Calculated properties

At the r²SCAN level, BeCo₂Pt₈ (space group P4/mmm) shows a formation energy of -0.18 eV/atom. According to r²SCAN+U, Co₃Ge₂LiO₈ (space group R3̄m) has a formation energy of -1.66 eV/atom. According to r²SCAN, B₂H₈Na (space group P3̄m1) has a formation energy of 0.05 eV/atom. In experiments on Cs2O (R-3m), the formation enthalpy is -345.9 kJ/mol (298 K, thermochemical tables). At the vdW-DF3-opt2 level, anti-CdCl2-type caesium oxide (space group R3̄m) shows a formation energy of -1.19 eV/atom. Measurements on CrBr2 (monoclinic, C2/m) find a formation enthalpy of -302.1 kJ/mol (298 K). According to r²SCAN+U+rVV10, CrBr2 (space group I41/a) has a formation energy of -0.95 eV/atom. At the r²SCANh level, BiCa₂InO₆ (space group R3̄) shows a formation energy of -2.11 eV/atom. According to r²SCAN, double perovskite Ba₂O₆UY has a formation energy of -3.55 eV/atom. According to r²SCAN, BaCu₃S₃ (space group Pm3̄n) has a formation energy of -0.91 eV/atom. At the r²SCAN level, Mn2BeSi3 (space group I41md) shows a formation energy of -0.28 eV/atom. At the r²SCAN level, CdHfLi₂S₄ (space group Pmn2₁) shows a formation energy of -1.40 eV/atom. According to r²SCAN, Fe₂RbS₂Se (space group Cmcm) has a formation energy of -0.88 eV/atom. At the r²SCAN level, Fe₂Ni₃O₉Te (space group P6₃cm) shows a formation energy of -1.30 eV/atom. According to GGA-PBEsol, As₂Be₄KNi₂ (space group P4/mmm) has a formation energy of -0.30 eV/atom. According to r²SCAN+rVV10, RbNaSe (space group P4/nmm) has a formation energy of -1.31 eV/atom. Experimentally, Cs2S (Pnma) has a formation enthalpy of -339 kJ/mol (298 K). At the GGA-PBE level, Cs2S (space group P42/mnm) shows a formation energy of -0.95 eV/atom. At the r²SCAN+U level, F₅HMn₃ (space group Pmn2₁) shows a formation energy of -2.44 eV/atom. According to GGA-PBE, RhTi₃ (space group P4/mmm) has a formation energy of -0.43 eV/atom. At the r²SCAN+rVV10 level, HgNa₂S₂ (space group I4/mmm) shows a formation energy of -0.89 eV/atom. At the HSE level, FeOF (space group Cm) shows a formation energy of -2.16 eV/atom. At the r²SCAN level, CsLaMn4N4 (space group P4/mmm) shows a formation energy of -0.54 eV/atom. According to r²SCAN, FeSbSe (space group Pmn2₁) has a formation energy of -0.15 eV/atom. According to r²SCAN, CoFeSe₄ (space group P2/m) has a formation energy of -0.30 eV/atom. According to r²SCAN+D4, ThNbSe2Br6 (space group C2/m) has a formation energy of -1.43 eV/atom. According to r²SCAN, GdNi₄Y (space group F4̄3m) has a formation energy of -0.35 eV/atom.